First-principles data

## Mg3ZrAg4 [P4/mmm]
r²SCAN results
average volume per atom: 18.7 Å³ per atom

## CaMg3H4N4 [P2]
HSE06 results
average volume per atom: 10.5 Å³ per atom

## TiCd2 [P4/nmm]
r2SCAN+rVV10 results
average volume per atom: 19.3 Å³ per atom

## Ca2CN2F2 [P-3m1]
PET-MAD-S 1.6 (machine-learned potential) results
average volume per atom: 14.2 Å³ per atom

## TaNi6In [P4/mmm]
HISS results
average volume per atom: 12.1 Å³ per atom

## CoNiCuSn2 [P3m1], (11-20)-plane biaxial strain: -1%
vdW-DF-cx results
average volume per atom: 15.6 Å³ per atom

## CuAl3As2Se2 [P-4m2]
HSE06 results
average volume per atom: 22.4 Å³ per atom

## Sn2TiSe4Te2 [C2/m]
LDA results
average volume per atom: 25.3 Å³ per atom

## PdNiGe [P4/nmm]
PBEsol results
average volume per atom: 13.3 Å³ per atom

## scheelite-type yttrium orthovanadate
PET-OMat-S (machine-learned potential) results
average volume per atom: 12.2 Å³ per atom
experimental value: YVO4 (I41/amd): volume = 13.28 Å³/atom (diffraction)

## indium bismuthide [F-43m]
r²SCAN results
average volume per atom: 38.6 Å³ per atom
experimental value: InBi (P4/nmm): volume = 29.88 Å³/atom (diffraction)

## L12 FePt3
LDA results
remark: not the ground state
average volume per atom: 14.0 Å³ per atom
experimental value: volume = 14.42 Å³/atom (diffraction)

## dihafnium nitride [P-3m1]
HSE06 results
average volume per atom: 15.5 Å³ per atom

## MoRu2Cu [I4/mmm]
MACE-MPA-0 (machine-learned potential) results
average volume per atom: 13.8 Å³ per atom

## Cs2KMoBrF5 [I4mm], (001)-plane biaxial strain: +3%
r²SCAN results
average volume per atom: 24.7 Å³ per atom

## Ca2HgGe [Fm-3m]
r2SCAN-L results
average volume per atom: 25.3 Å³ per atom

## W7Ag [C2/m]
r²SCAN results
average volume per atom: 16.0 Å³ per atom

## Sr2ZnCdO2S2 [Cm]
BEEF-vdW results
average volume per atom: 21.8 Å³ per atom

## MgZr2N [C2/m]
HSE06 results
remark: doubtful
average volume per atom: 17.9 Å³ per atom

## NiAg4Sn [C2/m]
r2SCAN+rVV10 results
average volume per atom: 16.7 Å³ per atom

## ZrAl2Si [I4/mmm]
HSE06 results
average volume per atom: 16.6 Å³ per atom

## KTlS2 [P-6m2]
r²SCAN results
average volume per atom: 30.4 Å³ per atom

## Fe3Mo3Pt2 [R32]
PBEsol results
average volume per atom: 13.5 Å³ per atom

## NaMoTl2F6 [Fm-3m], (111)-plane biaxial strain: +1%
PBEsol results
average volume per atom: 15.9 Å³ per atom
experimental value: unstrained NaMoTl2F6 (Fm-3m): volume = 16.17 Å³/atom (diffraction)

## TiHf4 [R-3m]
MACE-MPA-0 (machine-learned potential) results
average volume per atom: 21.7 Å³ per atom

## Mo3WO8 [Pm-3m]
r²SCAN results
average volume per atom: 10.0 Å³ per atom

## Cs2AgRhH6 [P-3m1]
LAK results
average volume per atom: 18.7 Å³ per atom

## K2InBiIBr5 [P1]
PET-OMat-S (machine-learned potential) results
average volume per atom: 41.9 Å³ per atom

## KAlSe2 [R-3m]
r²SCAN results
average volume per atom: 23.8 Å³ per atom

## VW3 [Fm-3m]
r²SCAN results
average volume per atom: 15.2 Å³ per atom

## Sr2Zn4GaSnGe2 [Amm2]
PBEsol results
average volume per atom: 20.6 Å³ per atom

## SrIrNi [Imma]
HISS results
average volume per atom: 17.7 Å³ per atom